4H-stannic selenide
functional: r²SCAN+D3(BJ)
theoretical density: 5.828 g/cc
average nearest-neighbor distance: 2.713 angstrom
lattice constant a: 3.826 angstrom
c: 12.44 angstrom
mean distance between the selenium site and the 3 closest atoms: 2.713 angstrom
observed: SnSe2 (trigonal, P-3m1): density 6.01 g/cm³

Pb2CdI6 (P3m1)
functional: LDA
calculated minimum direct band gap: 2.062 eV

tetragonal Cu₂Li (I4/mmm, #139)
functional: PBEsol
D(E) averaged from about 0.2 eV below to about 0.2 eV above EF: 0.309 states/eV per atom

orthorhombic La₂Li₂Si₂Ge (Cmc2₁, #36)
functional: PET-OMat-S (machine-learned potential)
mean atomic volume: 21.3 A^3/atom

BP (F-43m), on the lattice of BAs
functional: GW (G0W0 from PBE)
calculated band-gap energy: 2.18 eV
observed: unstrained BP (F-43m): band gap 2.0 eV (298 K)

spinel In₅AgS₈
functional: PBEsol
mean atomic volume: 22.6 A^3/atom

GST-124 (GeSb₂Te₄), two-dimensional (2D) nanosheet
functional: HSE06@PBE
calculated minimum direct band gap: 0.902 eV

tetragonal Mn₂LaSi₂ (I4/mmm, #139), +3% (001) biaxial strain, out-of-plane dimension fixed
functional: revPBE
D(E) averaged from about 0.2 eV below to about 0.2 eV above EF: 0.614 states/eV per atom
spin polarization near the Fermi level: -24.20 %
largest single-site spin moment (m_max): 1.971 μ_B
observed: unstrained Mn2LaSi2 (I4/mmm): ordered moment 2.74 μB (for Mn, 4.2 K, neutron powder diffraction)

trigonal VSiC₂ (P3m1, #156)
functional: SevenNet-0 (machine-learned potential)
elastic stiffness constant C44: 41.87 GPa
Voigt-Reuss-Hill Poisson ratio ν_VRH: 0.373
speed of sound (longitudinal, polycrystalline): 8.246 km/s
shear sound speed (polycrystalline): 3.705 km/s
elastic Debye temperature θD: 564.9 K

tausonite (strontium titanium trioxide), -1% strain applied along the [110] axis
functional: PBEsol
calculated minimum direct band gap: 2.136 eV
observed: unstrained SrTiO3 (cubic perovskite, Pm-3m): smallest direct gap 3.77 eV (single crystal, 300 K, spectroscopic ellipsometry)

C14 Laves phase Ru₂Zr
functional: PBEsol
D(E) averaged from about 0.4 eV below to about 0.4 eV above EF: 1.010 states/eV per atom

monoclinic Ge₂SiN₄ (P2₁/m, #11), (010)-plane biaxial strain: -1.6%
functional: PBE0@PBE
calculated band-gap energy: 4.94 eV

orthorhombic ZnCdBr₂I₂ (Pmm2, #25)
functional: PET-OMAD-S+D3(BJ) (machine-learned potential)
mean atomic volume: 31.4 A^3/atom

MoO2 (P-3m1)
functional: rev-vdW-DF2
calculated band-gap energy: 0.00 eV

trigonal W₄S₃Se₄Te (P3m1, #156)
functional: r²SCAN+D3(BJ)
E_f: -0.65 eV per atom

triclinic Zn₈FeMgO₁₀ (P1, #1)
functional: r2SCAN
largest single-site spin moment (m_max): 3.710 μ_B